According to TASK, ordered Sn1.5Ge1.5Cl8 in P1 (under uniaxial strain of +4.5% in the [100] direction) has a calculated smallest direct gap of 2.376 eV. According to r2SCAN, Cu2LuMg in Fm-3m has a density of states within about 0.2 eV of the Fermi level of 0.609 states/eV per atom and a mean Fermi velocity of 5.887 10⁵ m/s. According to SevenNet-0 (machine-learned potential), Mo3CrAl2C2 in P3m1 has a volume of 12.8 Å³ per atom. At the GFN1-xTB (tight binding) level, Ni2CoWSi5 in Imm2 (remark: doubtful: it relaxed to a cell whose proportions differ from the given one's by over 8%) shows a volume of 15.3 Å³ per atom. According to BEEF-vdW, Nb6FeRh in Pm-3 has a Poisson's ratio (Hill average) of 0.317, a longitudinal speed of sound in a polycrystal of 5.878 km/s, a transverse speed of sound in a polycrystal of 3.042 km/s and an elastic Debye temperature of 395.6 K. At the r2SCAN level, spinel Ti2MgO4 ((111) plane strained biaxially by -3.6%, remaining dimensions unchanged) shows a mean distance to the nearest neighbour of 1.921 Å, a shortest distance from Ti to its first shell of neighbours of 2.006 Å and a longest distance from Ti to its first shell of neighbours of 2.013 Å. At the PBEsol level, Co7Ag in P-6m2 (+2.4% uniaxial strain along [11-20], other dimensions held) shows a density of states within about 0.2 eV of the Fermi level of 0.751 states/eV per atom, a spin polarisation near the Fermi level of -59.32 %, a largest spin moment on one atom of 1.670 μB and a uniaxial stress, positive in tension of 6.867 GPa. At the HSE06 level, GeWS2Se2 in P-3m1 shows a calculated band gap of 0.00 eV. According to r2SCAN, AlBaBr6 in Fm-3m has a formation energy of -1.47 eV per atom. According to SevenNet-l3i5 (machine-learned potential), Cu3Fe2Ge in P63/mmc has a volume of 13.0 Å³ per atom. At the r2SCAN+D3(BJ) level, C10H12N2O4 in P-1 shows a volume of 8.5 Å³ per atom. In experiments on C10H12N2O4 (P-1), the volume is 9.23 Å³/atom (294 K, diffraction). At the MACE-MPA-0 (machine-learned potential) level, Ta3Sr2O8 in C2/m shows a lowest optical phonon at the zone centre (negative if imaginary) of -108.9 cm⁻¹. According to PBEsol, Pd2La3Ge2 in Immm (remark: without LO-TO splitting) has a highest zone-center phonon of 204 cm⁻¹. According to MACE-MPA-0 (machine-learned potential), Zr3Se in Cmcm has a formation energy of -0.70 eV per atom. According to PBEsol, La2NTeF in C2/m (in the La2NSeF lattice) (remark: doubtful) has a hole mass (harmonic mean over directions) of 0.673 m_e. According to r2SCAN+D3(BJ), SnH8 in I-4m2 (at 1 GPa) (remark: doubtful) has a hole mass (harmonic mean over directions) of 1.595 m_e. At the r2SCAN level, ordered PbSe0.5Te0.5 in Imma shows a volume of 32.2 Å³ per atom. According to LDA, Cr3Ta2C2N3 in P3m1 (-2.25% (0001) biaxial strain) has a calculated band gap of 0.00 eV. According to HSE06, Ta5C3P2 in R-3m has a volume of 12.8 Å³ per atom. At the HSEsol level, PdCo2Fe2Ni2 in Cm (R3m ordering, 25% unlike pairs) (remark: doubtful: it includes the strain energy of another functional's geometry) shows an energy relative to the Pm order with 46% unlike pairs of 16.36 meV/atom. At the r2SCAN level, PdTa5 in C2/m shows a density of states within about 0.2 eV of the Fermi level of 0.699 states/eV per atom. According to optPBE-vdW, B20 CoGe (+0.75% (111) biaxial strain) has a volume of 12.7 Å³ per atom. According to PBEsol, CoFePt2 in Imm2 (remark: without LO-TO splitting) has a highest zone-center phonon of 289 cm⁻¹. According to LDA, ordered Hf0.5Ti0.5IrCoGa in P-4m2 (in the HfMnIr2Co2Ga2 lattice) has a magnetic moment of 0.00 μB per atom. At the LDA level, C5H7N11O6 in P-1 (under 2 GPa) shows a calculated smallest direct gap of 1.490 eV. According to r2SCAN, AgCuTiF8 in P3m1 (under 16 GPa) (remark: doubtful) has a magnetic moment of 0.09 μB per atom. At the PET-OMAD-S (machine-learned potential) level, ZnScInO4 in R3m ((0001) plane strained biaxially by +2%, remaining dimensions unchanged) shows an energy relative to the unstrained cell of 11.62 meV/atom and a mean in-plane stress, positive in tension of 7.036 GPa. At the PBEsol level, In2YbO4 in C2/m (applied [0001]–[1-100] shear of +3%) (remark: doubtful: it relaxed to a cell whose proportions differ from the given one's by over 8%; 4f levels left out) shows a hole mass (harmonic mean over directions) of 1.585 m_e, an energy relative to the unstrained cell of 1.326 meV/atom and a shear stress of 0.984 GPa. At the PBEsol+DMFT level, Ga2Fe3Re3 in Pmmm shows a largest lasting moment of a d shell in the paramagnet of 2.082 μB and a largest instantaneous moment of a d shell of 2.464 μB. At the PET-OMAD-S (machine-learned potential) level, MgZnIn in C2/m (remark: without LO-TO splitting) shows a highest zone-center phonon of 233 cm⁻¹. At the PBEsol level, RuCaC in P4/nmm (remark: without LO-TO splitting) shows a highest zone-center phonon of 532 cm⁻¹. At the PBEsol level, ScIn2SiO2 in C2/c (at 1 GPa) shows a density of states within about 0.4 eV of the Fermi level of 0.289 states/eV per atom.